First-principles data

Calculations on Pb replacing Tl in rhombohedral F6 Ta1 Tl1 [R-3] (on 1 of 4 sublattice sites) with RS-DDH yield a computed max. energy gap near EF of 5.121 eV, a total spin moment ms of the cell of 1 μB and a maximum atom-resolved spin moment of 0.265 μB. Calculations on the (1 1 0) surface of monoclinic Nb1 O4 V1 [C2/c] (d_slab = 8.8 Å) with r2SCAN+D3(BJ)-ATM yield a valence band maximum below the vacuum level of 4.8 eV. With BLYP, we obtain for a neutral Mg vacancy in triclinic Mg2 Sn4 Sr1 [P-1] (vs. pure elements, 28 atoms/cell) (remark: doubtful: it includes the strain energy of another functional's geometry) a defect formation energy of 0.1 eV. With DFT-LDA, we obtain for monoclinic Cu2GeS3 [Cc] (remark: doubtful: it includes the strain energy of another functional's geometry) a formation enthalpy of -0.4 eV per atom. When it is measured, the formation enthalpy is -213.7 kJ/mol, or -0.3691 eV/atom (298 K, EMF). Calculations on W substituting for Ti in ScTiO [P4/nmm] (1 in 8) with DFT (PBEsol) yield a mean density of states in a window of roughly ±0.4 eV centred on EF of 0.779 states/eV per atom. Calculations on a neutral native Sb interstitial in hexagonal Pd1 Sb1 Sr1 [P6_3/mmc] (24-atom host supercell) with HSE06 hybrid DFT (remark: doubtful) yield a mean density of states in a window of roughly ±0.4 eV centred on EF of 0.260 states/eV per atom. With r2SCAN meta-GGA, we obtain for a neutral Ga vacancy in a sheet of RhGaSe3 (20-atom cell) a valence band maximum below the vacuum level of 5.7 eV. With MACE-MPA-0 (machine-learned potential), we obtain for orthorhombic Cr2 Pt8 V1 [Immm] a softest optical mode frequency at q = 0 (negative if unstable) of 56.36 cm-1. Calculations on Pb replacing Ag (site 3 of 4) in orthorhombic Ag7 Al1 [Pmmm] (on 1 of 28 sublattice sites) with DFT (PBEsol) (remark: doubtful) yield a substitution energy E_sub of 0.6 eV. Calculations on tetragonal BaWO4 with PET-OMat-S (machine-learned potential) yield a Voigt–Reuss–Hill shear modulus of 22.76 GPa, a Hill Young's modulus EH of 59.86 GPa, a C11 of 86.78 GPa, a C12 of 48.74 GPa, a C13 of 36.67 GPa and a C33 of 73.19 GPa. With DFT (PBEsol), we obtain for V4Pd4Ag3Au [C2] (remark: doubtful) a magnetic moment of 0.0 Bohr magnetons per atom. With DFT (PBEsol), we obtain for Zn2Si33C35 [R3] (far pair) (remark: doubtful) a defect–defect interaction energy (negative if attractive) of -0.162 eV. Calculations on a neutral Cs vacancy in tetragonal Cl2 Cs2 F4 Rh1 [I4/mmm] (36-atom host supercell) with HISS (remark: doubtful) yield a computed max. energy gap near EF of 2.720 eV. Calculations on a neutral Hf-on-vanadium antisite defect (4-fold site) in hexagonal Hf1 P4 V6 [P-6m2] (33-atom host supercell) with r2SCAN meta-GGA yield an average nearest-neighbor outward relaxation at the defect site of 0.106 Å and a largest displacement of a host atom of 0.133 Å. With DFT (PBEsol), we obtain for monoclinic Ag1 Au1 Co2 Sn4 [C2/m] a compression modulus of 111 GPa. Calculations on Hg replacing Ag (site 1 of 2) in monoclinic Ag2 Ge1 S3 [Cc] (on 1 of 12 sublattice sites) with DFT (PBEsol) yield a unit-cell edge length a of 6.702 Å, a b lattice parameter of 12.03 Å, a c of 6.816 Å, a doped-site bond distance d_avg, averaged over the 4 nearest neighbours of 2.599 Å and a per-atom volume change ΔV/V0 of 1.429 %. With HSE06 hybrid DFT, we obtain for K6InTe4Cl [P63mc] a computed max. energy gap near EF of 2.873 eV and a computed E_LUMO − E_HOMO of 2.873 eV. With BEEF-vdW, we obtain for the (1 0 0) surface of tetragonal Co3 Ta1 [I4/mmm] (d_slab = 7.2 Å) a mean density of states in a window of roughly ±0.2 eV centred on EF of 1.343 states/eV per atom, an electron spin polarization in an energy window around EF of -48.17 % and a maximum atom-resolved spin moment of 1.658 μB. Calculations on Al replacing Sn in tetragonal Ge2 Sn1 [I4_1/amd] (on 1 of 10 sublattice sites) with HSE06 hybrid DFT yield a mean density of states in a window of roughly ±0.4 eV centred on EF of 0.140 states/eV per atom. With HISS, we obtain for the (1 1 0) surface of monoclinic N5 Ti6 [C2/m] (d_slab = 8.5 Å) a mean density of states in a window of roughly ±0.2 eV centred on EF of 0.381 states/eV per atom. With BEEF-vdW, we obtain for Cd replacing Pt in L12 PtCu3 (on 1 of 8 sublattice sites) (remark: doubtful: it includes the strain energy of another functional's geometry) a substitution energy E_sub of 0.5 eV. With LAK, we obtain for epsilon-Ti2N [P4_2/mnm] a computed E_gap of 0.0 eV. Calculations on orthorhombic Cl1 F3 Pd1 Rb2 [Amm2] with PET-MAD-S 1.6 (machine-learned potential) yield a formation enthalpy of -2.2 eV per atom. Calculations on Au replacing Cu in rhombohedral Cu1 Rh3 Y2 [R-3m] (12.5% Au doping) with DFT (PBEsol) yield a mean density of states in a window of roughly ±0.4 eV centred on EF of 0.744 states/eV per atom. Calculations on monoclinic Al2 As1 In4 N5 [Cm] with HSE06 hybrid DFT yield a mean density of states in a window of roughly ±0.4 eV centred on EF of 0.053 states/eV per atom. Calculations on the (1 0 0) surface of tetragonal Co1 La1 Sb2 [P4/nmm] (d_slab = 6.5 Å) with HISS yield a magnetic moment of 0.5 Bohr magnetons per atom. With r2SCAN+rVV10, we obtain for cubic Co7 Ti1 [Fm-3m] (remark: doubtful) a mean density of states in a window of roughly ±0.4 eV centred on EF of 0.649 states/eV per atom, an electron spin polarization in an energy window around EF of -60.83 % and a maximum atom-resolved spin moment of 2.023 μB. Calculations on hexagonal Hf1 N2 Sc1 [P6_3/mmc] with vdW-DF yield a mean density of states in a window of roughly ±0.4 eV centred on EF of 0.278 states/eV per atom. With r2SCAN meta-GGA, we obtain for a neutral Ti vacancy in rhombohedral Ti1 W6 [R-3m] (28-atom host supercell) a mean density of states in a window of roughly ±0.4 eV centred on EF of 0.535 states/eV per atom. With r2SCAN meta-GGA, we obtain for hexagonal Al1 B2 [P6/mmm] a unit-cell edge length a of 2.994 Å and a c of 3.267 Å. In the lab, it shows a = 3, c = 3.24 Å (hexagonal). Calculations on ilmenite LiNbO3 with PBEsol+U yield a computed max. energy gap near EF of 3.897 eV and a computed E_LUMO − E_HOMO of 3.897 eV. Experimentally, LiNbO3 (R3c) has a band gap of 3.88 eV (UV absorption edge). With HSE03, we obtain for the (10-10) surface of hexagonal Be2 Ru1 [P6_3/mmc] (d_slab = 7.5 Å) a mean density of states in a window of roughly ±0.2 eV centred on EF of 0.484 states/eV per atom.